Task: estimate the PBE result for TiNbGe2Si2 in C2 (-0.8% biaxial strain in the (100) plane).
Answer: average volume per atom 15.2 Å^3/atom

Task: estimate the r2SCAN result for NbZrV2Si4 in Pmm2.
Answer: average DOS within approximately ±0.2 eV of the Fermi level 0.613 states/eV per atom

Task: estimate the PBE result for InSb in P63mc (on the lattice of GaSb) (remark: without LO-TO splitting).
Answer: highest-frequency Γ mode without LO–TO splitting 214 1/cm
When unstrained InSb (zincblende, F-43m) is measured, the highest zone-centre phonon is 179.6 cm⁻¹ (300 K, polarized micro-Raman).

Q: What does PBE+D3 give for SrAl2SnO6 in I-42m (at 6 GPa)?
A: The m_e* is 0.35 m0.

Q: What does PBE give for theta-tantalum nitride in P-6m2 (+1.2% uniaxial strain along [0001])?
A: The average lateral strain is -0.199 %.

Task: estimate the PBE result for Ta3Mo3ZnGe in R3 (+1.6% uniaxial strain along [0001]).
Answer: a-axis lattice constant 7.125 Å, c 8.898 Å, mass density 12.34 g/cm^3, average distance from each atom to its closest neighbor 2.588 Å, minimum distance from Mo to its nearest neighbors 2.515 Å and longest Mo–X distance (X = first-shell neighbor) 3.139 Å

Q: What does PBE give for BaSnS3 in R3m?
A: The ΔE_f is -0.67 eV/atom.

Task: estimate the MACE-MPA-0 (machine-learned potential) result for Fe3TeO6 in R3.
Answer: minimum optical phonon frequency ω_min at the Γ point (imaginary modes negative) 119.6 1/cm

Q: What does PBE give for CuGaSSe in Pmm2 (+1% biaxial strain in the (001) plane)?
A: The average volume per atom is 21.2 Å^3/atom.

Task: estimate the PBE result for CoRuNi2Ge4 in Pm (+1.2% uniaxial strain along [010]).
Answer: average DOS within approximately ±0.2 eV of the Fermi level 0.387 states/eV per atom

Task: estimate the PBE result for zinc telluride (ZnTe) (-4.5% uniaxial strain along [110]).
Answer: minimum optical phonon frequency ω_min at the Γ point (imaginary modes negative) 170.1 1/cm

Task: estimate the vdW-DF-cx result for orthorhombic magnesium germanium nitride.
Answer: m_h* (harmonic average over directions) 0.557 m0